Simulation summary

vdW-DF-cx run on cubic perovskite BaNbO3 [Pm-3m] finished: mean atomic volume = 13.7 Å³ per atom; vs observed: volume = 13.18 Å³/atom (diffraction)
r2SCAN run on Pb3Se2Te [P31m] finished: mean atomic volume = 38.9 Å³ per atom